DFT results

crystal	symmetry	case	method	remark	result	experimental value
wurtzite gallium mononitride	No. 186	+1% biaxial strain in the (0001) plane	DFT (PBE)	without LO-TO splitting	top optical phonon 646 cm-1	unstrained GaN (P63mc): highest zone-centre phonon = 692 cm⁻¹ (300 K, inelastic x-ray scattering)
Mg$_3$ZnS$_4$	No. 221	-1.5% biaxial strain in the (001) plane	DFT (PBE)	-	volume 17.5 Å³/atom	-
In3Al3N5P	P3m1	-	r2SCAN meta-GGA	-	volume 14.4 Å³/atom	-
B$_2$NP	No. 187	at 6 GPa	GFN1-xTB (tight binding)	doubtful: it relaxed to a cell whose proportions differ from the given one's by over 8%	volume 11.3 Å³/atom	-
Na$_2$Ga$_2$Se$_3$Te	No. 156	-	r2SCAN+D3(BJ)	-	density of states within about 0.4 eV of the Fermi level 0.584 states/eV per atom	-
VCr2AlO6	R3	+2% biaxial strain in the (0001) plane	DFT (PBE)	not the ground state	net moment 0.80 μB/atom	-
TiCo	Pm-3m	at 4 GPa	RPBE	doubtful	density of states within about 0.2 eV of the Fermi level 0.843 states/eV per atom; spin polarisation near the Fermi level 50.60 %; largest spin moment on one atom 0.977 μB	-
Ge2Si5	Cm	at 1 GPa	HSE06 hybrid DFT	-	calculated band gap 1.13 eV	-
In$_2$Ga$_3$As$_5$	No. 160	-	GFN1-xTB (tight binding)	-	volume 24.8 Å³/atom	-
In$_5$GaP$_6$	No. 115	+1% uniaxial strain along [001]	DFT (PBEsol)	-	lattice constant a 4.085 Å; lattice constant c 17.59 Å; density 4.692 g/cm³; mean distance to the nearest neighbour 2.504 Å; shortest distance from Ga to its first shell of neighbours 2.410 Å; longest distance from Ga to its first shell of neighbours 2.410 Å	-
IrCuAl	P3m1	at 9 GPa	r2SCAN meta-GGA	-	volume 13.0 Å³/atom	-
Pb$_2$ZrSnO$_6$	No. 38	+1% biaxial strain in the (001) plane	DFT (PBEsol)	-	mean electron mass 0.33 m_e	-